Computed values

## Yb2NiCu in Amm2
the Hubbard-I limit (on PBEsol, with multiplets scaled to measurement) results
f-ion oxidation state (Hubbard-I): 3
energy cost of promoting an electron from the occupied bands into the f states within Hubbard-I: 0.3 eV

## RbPaF$_6$ in Cmme
r2SCAN results
net magnetization: 0.0 μB per atom

## Ba$_2$BeP$_2$ in Ibam
HSE06 results
calculated E$_{gap}$: 1.1 eV

## ThMgCd$_2$ in Fm$\bar{3}$m
r2SCAN results
E$_{form}$: -0.2 eV per atom

## orthorhombic dimanganese boride
PBE results
bulk modulus B: 258 GPa

## AgSe$_5$ in C2
HSE06 results
calculated E$_{gap}$: 1.4 eV

## half-Heusler HfPtSn
PBE results
net magnetization: 0.0 μB per atom

## CoPtO3 in Fddd
r2SCAN+U results
E$_{form}$: -0.8 eV per atom

## CsAgUS$_3$ in Cmcm
r2SCAN+rVV10 results
calculated E$_{gap}$: 0.4 eV

## Sr4Cr5O9 in Cmmm
r2SCAN results
largest site-resolved magnetic moment: 2.76 Bohr magnetons
μ_0M_s: 0.00 T
magnetic energy difference ΔE = E$_{other}$ − E$_{FM}$ (lowest-energy other order): -321 meV per magnetic atom

## KMnO2 in Pmn21
r2SCAN+U+rVV10 results
volume per atom: 13 A^3/atom

## CrCoB in Pnma
PBE results
net magnetization: 0.0 μB per atom

## vanadium(III) bromide in C2/c
r2SCAN+U+rVV10 results
calculated minimum direct band gap: 1.42 eV

## Sc$_2$NiPtP$_2$ in Pmn2$_1$
r2SCAN results
net magnetization: 0.0 μB per atom

## BaAgTeF in P4/nmm
HSE06 results
calculated minimum direct band gap: 2.43 eV
ρ: 6.45 g cm⁻³
signed distance to the hull of all other phases (positive above): -36 meV atom⁻¹

## lithium iron sulfide in P2/m
PBE results
calculated E$_{gap}$: 0.2 eV

## Si2CN in Pnnm
r2SCAN results
ρ: 3.08 g cm⁻³
signed distance to the hull of all other phases (positive above): 167 meV atom⁻¹
cohesive energy E$_c$: 5.98 eV per atom

## Mg$_5$Ni$_2$O$_8$ in Immm
r2SCAN+U results
ρ: 4.23 g cm⁻³

## Ti$_2$NbSn in P4$_2$/mmc
PBE results
ρ: 6.96 g cm⁻³
signed distance to the hull of all other phases (positive above): 19 meV atom⁻¹
cohesive energy E$_c$: 5.42 eV per atom
DOS(E$_F$): 1.64 per eV per atom

## Eu$_2$SeF$_2$ in I4/mmm
r2SCAN results
remark: the magnetic order is undecided
largest site-resolved magnetic moment: 6.74 Bohr magnetons
μ_0M_s: 1.63 T
magnetic energy difference ΔE = E$_{other}$ − E$_{FM}$ (lowest-energy other order): 0.0 meV per magnetic atom

## Rb2BaCdBi2 in Pmc21
r2SCAN+rVV10 results
ρ: 5.98 g cm⁻³
signed distance to the hull of all other phases (positive above): -18 meV atom⁻¹
cohesive energy E$_c$: 2.41 eV per atom

## Ru$_3$Pd in P6$_3$/mmc
r2SCAN results
modulus of elasticity in shear: 143 GPa
E-modulus: 368 GPa

## KHgBi in P$\bar{6}$m2
r2SCAN+rVV10 results
net magnetization: 0.0 μB per atom

## LiLa4CuO8 in Cmmm
PBE results
calculated E$_{gap}$: 0.8 eV

## LiLuO$_2$ in I4$_1$/amd
an estimate of Ce³⁺'s light (PBEsol ΔSCF and a learned potential's force constants, scaled to measurement) results
estimated photon energy of 5d → 4f emission from trivalent cerium: 2.82 eV

## manganic sulfate in R3
r2SCAN+rVV10 results
calculated minimum direct band gap: 1.10 eV

## Lu2VW2Si4 in P21/c
PBE results
bulk modulus B: 163 GPa

## GaSiI3 in P21/m
r2SCAN+rVV10 results
ρ: 4.45 g cm⁻³
cohesive energy E$_c$: 2.79 eV per atom

## zinc-blende magnesium telluride
PBE results
net magnetization: 0.0 μB per atom

## potassium ferrite in P4$_1$2$_1$2
r2SCAN+U results
ρ: 3.26 g cm⁻³

## BaPtSe$_3$ in P6$_3$/mmc
r2SCAN results
E$_{form}$: -1.1 eV per atom

## LaYNi2P2 in P-3m1
r2SCAN results
bulk modulus B: 123 GPa